HSE06@PBE predicts that the SnGeO₄(010) surface in Pmn2₁ (slab thickness = 9.3 Å) has a computed energy band gap of 3.00 eV.
DFT-PBEsol predicts that the GeSi₅(010) surface in Imm2 (hydrogen-terminated film, 5.8 Å thick) has a computed energy band gap of 1.38 eV.
HSE06@PBE gives the (11-20) surface of AlYO3 in P3m1 (8.3 Å film) a computed energy band gap of 4.35 eV.
PBE+D3(BJ) predicts that the (010) facet of lautite (CuAsS) in Pnma (slab thickness = 7.5 Å) has a computed energy band gap of 0.00 eV.
In experiments on bulk TaN (ε, hexagonal, P-62m), the band gap is 0 eV (a metal, no gap). rev-vdW-DF2 predicts that the theta-tantalum nitride(112̄0) surface in P6̄m2 (slab thickness = 7.3 Å) has a computed energy band gap of 0.00 eV.
As measured, bulk GaP (F-43m) has a band gap of 2.26 eV (300 K). HSE06@PBE predicts that the (110) surface of zinc-blende GaP in F-43m (7.8 Å film) has a computed energy band gap of 1.97 eV.
PW91 predicts that a (010)-cut slab of CoNiSi₂ (ca. 12 Å thick, in the ordered crystal's own setting, outermost Co sites occupied by Pt) has a computed energy band gap of 0.00 eV.
DFT-PBE predicts that ScHfAg₂ in P4/mmm has a computed energy band gap of 0.00 eV.
Experiment gives bulk NiSi (Pnma) a band gap of 0 eV (metallic, no gap). DFT-r2SCAN gives the MnP-type nickel monosilicide(100) surface (slab thickness = 10.2 Å) a computed energy band gap of 0.00 eV.
HSE06@PBE gives K2NaCl3 in P-3m1 a computed energy band gap of 6.25 eV.
When bulk GeO2 (rutile, P42/mnm) is measured, the band gap is 4.68 eV (10 K, optical absorption). PBE0@PBE gives the alpha-PbO2-type germanium dioxide(010) surface (slab thickness = 10.8 Å) a computed energy band gap of 3.64 eV.
DFT (LDA) predicts that the TiNbAlC(112̄0) surface in P6̄m2 (slab thickness = 7.7 Å) has a computed energy band gap of 0.00 eV.